formula & symmetry & system & method & atomic volume [Å³/atom] & lab value \\
\hline
BGaP₂ & P3m1, #156 & - & DFT-LDA & 15 & - \\
ordered RbBr₀.₅Cl₀.₅ & P4/mmm, #123 & - & PET-OMAD-S (machine-learned potential) & 38 & - \\
F₂InNa & R3̄m, #166 & - & SevenNet-l3i5 (machine-learned potential) & 17 & - \\
tiemannite (HgSe) & - & at a pressure of 8 GPa & AM05 & 26 & HgSe (F-43m) at ambient pressure: volume = 28.07 Å³/atom (diffraction) \\
rock-salt INa & - & - & PW91 & 34 & volume = 33.90 Å³/atom (diffraction) \\
ordered K₀.₇₅Li₀.₂₅Br & Pm3̄m, #221 & - & GGA-PBE & 35 & - \\
rock-salt TiC & Fm-3m & at 3 GPa & GFN1-xTB (tight binding) & 10 & TiC (Fm-3m) at ambient pressure: volume = 10.13 Å³/atom (diffraction) \\
ordered Mg₀.₅Cd₀.₅S & P4̄m2, #115 & - & PET-MAD-S 1.6 (machine-learned potential) & 24 & - \\